Simulation summary

formula, space group, system, theory, remark, result, experiment
SnBi2Se2Te2, R3m, +0.8% biaxial strain in the (0001) plane, LDA, doubtful: the gap is so narrow that the bands may be crossed or inverted, theoretical smallest direct gap 0.039 eV, -
L12 Pt3In, Pm-3m, -, HSE06, -, volume 16.1 Å³/atom, volume = 15.86 Å³/atom (diffraction)
BaNi3Ag2, P6/mmm, in the unit cell of BaPt3Ag2, vdW-DF2, doubtful; without LO-TO splitting, highest zone-center phonon 137 cm-1, -
BaMgAu2Sn, F222, -, HSE12s, -, density of states within about 0.4 eV of the Fermi level 0.405 states/eV per atom, -
ordered Mg0.25Cd0.75O, P-43m, uniaxial strain ∥ [110]: +0.75%, MACE-MPA-0+D3(BJ) (machine-learned potential), -, "energy relative to the unstrained cell 0.161 meV/atom; uniaxial stress, positive in tension 0.447 GPa", -
Sc3AlSi2, Immm, +2.25% [100]/[010] shear strain, PBEsol, without LO-TO splitting, highest zone-center phonon 384 cm-1, -
AlVO4, C2/m, -, r2SCAN-L, doubtful, electron effective mass 3.16 m_e, -
BaSrSn, F-43m, -, MS-PBEl, -, electron effective mass 0.91 m_e, -
Mg2YBiO6, R3, -, PBEsol, -, electron effective mass 0.47 m_e, -
ZrRhBi, F-43m, +1% equibiaxial strain in (001), SCAN, -, volume 21.8 Å³/atom, -
B3N2P, Imm2, -1.5% equibiaxial strain in (100), SCAN+rVV10, -, "energy relative to the unstrained cell 8.781 meV/atom; mean in-plane stress, positive in tension -12.15 GPa", -
Mg3Te2S, Cc, -, PBEsol, -, formation energy -1.00 eV/atom, -
BeCdSi2As4, I-4, -, PBEsol, -, volume 21.1 Å³/atom, -
ordered Ga0.75Al0.25As0.5Sb0.5, P3m1, -1% equibiaxial strain in (11-20), PBEsol, -, lowest optical phonon at the zone centre (negative if imaginary) 33.81 cm⁻¹, -
CaPbF6, Fm-3m, at 6 GPa, HISS, -, theoretical smallest direct gap 7.688 eV, -
AgInAt4, I-4, +1.6% equibiaxial strain in (001), PBEsol, -, "energy relative to the unstrained cell 0.526 meV/atom; mean in-plane stress, positive in tension 0.118 GPa", -
thiogallate-type CdAl2Se4, -, -, PBEsol, -, volume 25.2 Å³/atom, volume = 25.20 Å³/atom (diffraction)
CuSb, Fm-3m, -, r²SCAN, -, theoretical band gap 0.00 eV, -
ordered Ga1.5Al0.5NP, P3m1, -, PET-OMat-S (machine-learned potential), -, shear modulus (Hill average) 54.73 GPa; Young's modulus (Hill average) 138.4 GPa; elastic constant C11 166.4 GPa; elastic constant C12 56.46 GPa; elastic constant C13 51.88 GPa; elastic constant C33 237.4 GPa, -
TaMo2, Cmcm, -, PBEsol, without LO-TO splitting, highest zone-center phonon 248 cm-1, -
Cu2HgPbS4, I-42m, -, PBEsol, -, volume 21.6 Å³/atom, -
Ga3AsS2, Immm, -, r²SCAN, -, volume 18.1 Å³/atom, -
delafossite CuGaO2, R-3m, -, r²SCAN, -, volume 10.9 Å³/atom, volume = 11.32 Å³/atom (diffraction)
ordered In0.5Ga2.5BN4, R3m, -, r²SCAN, -, lowest optical phonon at the zone centre (negative if imaginary) 45.51 cm⁻¹, -
RuNi3Al4, P4/mmm, -, HSE06, -, volume 12.2 Å³/atom, -
TeS2, C2, -, evGW0@r2SCAN, -, theoretical band gap 2.28 eV, -
Ca2ZnY, P4mm, -, PET-OMAD-S (machine-learned potential), -, elastic constant C44 20.38 GPa; Poisson's ratio (Hill average) 0.240; longitudinal speed of sound in a polycrystal 4.029 km/s; transverse speed of sound in a polycrystal 2.357 km/s; elastic Debye temperature 250.0 K, -
InOCl, Pmmn, -, PBEsol+D3(BJ), -, volume 18.7 Å³/atom, -
ThCdNAs, R-3m, -, PBEsol, -, formation energy -1.07 eV/atom, -
ordered Mg0.4Cd0.6S0.6Se0.4, R3m, +3% equibiaxial strain in (0001), PBEsol, -, theoretical smallest direct gap 0.967 eV, -
ordered Cd0.5Zn0.5S0.75Se0.25, Amm2, -, r²SCAN, -, volume 23.1 Å³/atom, -
MgAuCuSn, F-43m, -, PBEsol, -, "density of states within about 0.2 eV of the Fermi level 0.296 states/eV per atom; mean Fermi velocity 9.346 10⁵ m/s; Drude plasma energy (mean over directions) 6.160 eV; resistivity times mean free path, ρλ (mean over directions) 12.82 10⁻¹⁶ Ω m²", -